DFT results

Calculations on Ca2Hf5O12 (P1) (no spin) with HSE06 yield a computed min. direct gap of 6.32 eV and a calculated density of 8.16 g/cm3.
With HSE06, we obtain for PtGeTe (P2_13) a computed min. direct gap of 0.89 eV.
Calculations on Li2Sn(OH)6·2H2O (P21/c) with HSE06 yield a computed min. direct gap of 6.36 eV.
With r2SCAN+rVV10, we obtain for Mg3Te2I2 (Pmn2_1) a computed min. direct gap of 2.83 eV.
Calculations on ScAlN2 (P3m1) with HSE06 yield a computed min. direct gap of 4.59 eV.
Calculations on Zn2PdO3 (P-4m2) with HSE06 yield a computed min. direct gap of 1.84 eV.
Calculations on LiAl2VN4 (Pmn21) with HSE06 yield a computed min. direct gap of 3.84 eV.
Calculations on tetrafluorophosphorane (Cmcm) with HSE06 yield a computed min. direct gap of 9.68 eV.
Calculations on Ti3SnO8 (Immm) with HSE06 yield a computed min. direct gap of 3.44 eV, a calculated density of 5.03 g/cm3 and an energy above the convex hull of competing phases of 50 meV/atom.
Calculations on Be3GePN5 (P1) with r²SCAN yield a computed min. direct gap of 4.45 eV.
Calculations on Bi2MgO6 (Pbcn) with HSE06 yield a computed min. direct gap of 1.21 eV and a computed Eg (with SOC) of 1.25 eV. As measured, Bi2MgO6 (P42/mnm) has an optical gap of 1.61 eV (diffuse reflectance). As measured, Bi2MgO6 (trirutile, P42/mnm) has a band gap of 1.61 eV.
With HSE06, we obtain for hafnium titanate (P2/c) a computed min. direct gap of 5.02 eV, a computed Eg (with SOC) of 4.98 eV, a calculated density of 7.29 g/cm3 and an energy above the convex hull of competing phases of 27 meV/atom. When HfTiO4 (Pbcn) is measured, the density is 7.21 g/cm³. When HfTiO4 (orthorhombic, Pbcn) is measured, the optical gap is 3.42 eV (nanostructure, nanocrystalline sputtered film, allowed indirect transition, optical transmission).
Calculations on YBiO3 (R3c) with HSEsol yield a computed min. direct gap of 4.53 eV, a calculated density of 7.42 g/cm3 and an energy above the convex hull of competing phases of 71 meV/atom. Measurements on YBiO3 (defective fluorite-type cubic, Fm-3m) find a smallest direct gap of 3.6 eV (film, spectroscopic ellipsometry and optical transmission).
Calculations on BeCN2 (Cc) with HSE06 yield a computed min. direct gap of 3.38 eV.
Calculations on GaAl3Se6 (P1) with r²SCAN yield a computed min. direct gap of 2.07 eV.
Calculations on Rb2Sn2O3 (R-3m) with HSE06 yield a computed min. direct gap of 1.64 eV.
Calculations on La2Th3O9 (I-4m2) with HSE06 yield a computed min. direct gap of 4.43 eV, a computed Eg (with SOC) of 4.33 eV, a calculated density of 8.33 g/cm3 and an energy above the convex hull of competing phases of 45 meV/atom.
With HSE06+D3, we obtain for InAlTe2 (I-42d) a computed min. direct gap of 1.97 eV, a calculated density of 5.09 g/cm3 and an energy above the convex hull of competing phases of 101 meV/atom.
Calculations on KYMg4S6 (R-3m) with HSE06 yield a computed min. direct gap of 4.05 eV, a calculated density of 2.42 g/cm3 and an energy above the convex hull of competing phases of 33 meV/atom.
With r2SCAN+U, we obtain for Ca4Cu5O10 (Cmme) a computed min. direct gap of 0.70 eV.
Calculations on potassium hydride (Cmcm) with HSE06 yield a computed min. direct gap of 4.12 eV.
With HSE06, we obtain for CoBO3 (C2/c) a computed min. direct gap of 3.54 eV.
Calculations on Mn2GaAlSi2 (P4mm) with HSEsol yield a computed min. direct gap of 2.02 eV, a computed Eg (with SOC) of 1.53 eV and an energy above the convex hull of competing phases of 126 meV/atom.
Calculations on cadmium tellurite (Pbca) with HSE06 yield a computed min. direct gap of 4.79 eV.